DFT results

When TiGeTeSe2 [Pnma] is calculated with r2SCAN+D4, the formation energy per atom is -0.76 eV atom⁻¹. When Mn5Be2P [I4/mcm] is calculated with r2SCAN, the maximum atomic magnetic moment μ_max is 3.27 Bohr magnetons, the μ0M is 1.11 T and the absolute spin polarisation at the Fermi level is 19 %. When orthorhombic lithium indium disulfide is calculated with r2SCAN, the optical dielectric constant calculated with r2SCAN is 4.59. When CoNi3Zn2Al2 [P4/mmm] is calculated with r2SCAN, the formation energy per atom is -0.42 eV atom⁻¹. When Cs2AuI [R-3m] is calculated with PBE, the theoretical density is 4.37 g/cc, the signed distance to the hull of all other phases (positive above) is 7 meV per atom and the cohesive energy of the solid is 2.39 eV atom⁻¹. We ran r2SCAN+U on Na5Co3Mn2O10 [C2/m] and found that its volume per atom is 10.2 Å^3/atom. We ran r2SCAN on NaHSe (sodium hydroselenide) [Ama2] and found that its theoretical density is 2.26 g/cc, its signed distance to the hull of all other phases (positive above) is 6 meV per atom and its cohesive energy of the solid is 2.68 eV atom⁻¹. We ran r2SCAN on Na3LuSnO5 [C2/m] and found that its total magnetic moment per atom is 0.00 μB/atom. We ran G0W0 from r2SCAN on alpha-NaNH2 [Fddd] and found that its calculated difference between the direct and fundamental G0W0 band gaps without excitonic effects is 0.00 eV. When CaLuNi3Si5 [Ima2] is calculated with PBE, the formation energy per atom is -0.67 eV atom⁻¹. We ran DD-r2SCANH on calcite-type AlBO3 [R-3c] and found that its calculated Eg is 10.21 eV. We ran HSE06 on ScNbO4 [I-4m2] and found that its calculated minimum direct band gap is 3.80 eV, its theoretical density is 4.28 g/cc and its signed distance to the hull of all other phases (positive above) is 24 meV per atom. In the lab, ScNbO4 (monoclinic wolframite-type, P2/c) shows a band gap of 4.8 eV (powder, UV-vis diffuse reflectance). When LiSrP [P63/mmc] is calculated with HSE06, the calculated Eg is 2.07 eV. When Sn2SeBr2 [R-3m] is calculated with HSE06, the calculated minimum direct band gap is 1.21 eV. When Tl2ReF6 [Fm-3m] is calculated with r2SCAN+rVV10, the maximum atomic magnetic moment μ_max is 1.46 Bohr magnetons, the μ0M is 0.00 T and the energy change from FM to the most stable non-FM ordering is -1 meV per magnetic atom. We ran a test of r2SCAN+rVV10's magnetic order (no splitting calculated) on CsIrO4 [Ima2] and found that its average altermagnetic spin splitting (HSE06) is 0.000 eV. When Ba2CrO2(CO3) [Pmc21] is calculated with r2SCAN+U+rVV10, the volume per atom is 14.4 Å^3/atom. When VReCl6 [P-31m] (element: V) is calculated with r2SCAN+U+V, the mean Hubbard parameter U from r2SCAN linear-response calculations is 5.23 eV and the average metal–ligand intersite Hubbard V from linear response (r2SCAN) is 0.37 eV. We ran PBEsol on YNbO4 (yttrium orthoniobate) [P2/c] and found that its calculated minimum direct band gap is 3.73 eV. As measured, YNbO4 (C2/c) has a band gap of 4.1 eV. When LiCoMnF6 [P42nm] is calculated with r2SCAN+U, the calculated Eg is 1.39 eV. When CoMoBr6 [P1] is calculated with r2SCAN+U+rVV10 (remark: the magnetic order is undecided), the maximum atomic magnetic moment μ_max is 2.64 Bohr magnetons, the μ0M is 0.05 T and the energy change from FM to the most stable non-FM ordering is -6 meV per magnetic atom. When La4Cu3Sb8 [I-42m] is calculated with r2SCAN+rVV10, the volume per atom is 26.1 Å^3/atom. When CsSnF3 (cesium trifluorostannate) [P213] is calculated with PBE, the total magnetic moment per atom is 0.00 μB/atom. We ran r2SCAN+rVV10 on TlGaTe2 (thallium gallium ditelluride) [I4/mcm] and found that its theoretical density is 7.18 g/cc, its signed distance to the hull of all other phases (positive above) is -75 meV per atom and its cohesive energy of the solid is 3.04 eV atom⁻¹. When elpasolite K2NaNiF6 is calculated with r2SCAN, the first-step weight loss due to F2 release is 6.9 %. We ran r2SCAN+rVV10 on Cs2Mn7As4Te2 [Cmm2] and found that its volume per atom is 25.8 Å^3/atom. We ran HSEsol on Sr2ZnO2Br2 [P-3m1] and found that its volume per atom is 26.0 Å^3/atom. When Cr3V5O16 [P1] is calculated with r2SCAN+U, the calculated minimum direct band gap is 0.81 eV. We ran r2SCAN on BiAsO4 (bismuth orthoarsenate) [I41/amd] and found that its total magnetic moment per atom is 0.00 μB/atom. When SrIBr (strontium bromoiodide) [Pnma] is calculated with HSE06, the calculated minimum direct band gap is 4.96 eV. In experiments on SrIBr (Pnma), the optical gap is 5.7 eV (78 K). We ran HSE06 on NiAuF6 [R-3] and found that its calculated Eg is 2.08 eV. When RbAuTe [Pmma] is calculated with HSEsol, the formation energy per atom is -0.72 eV atom⁻¹.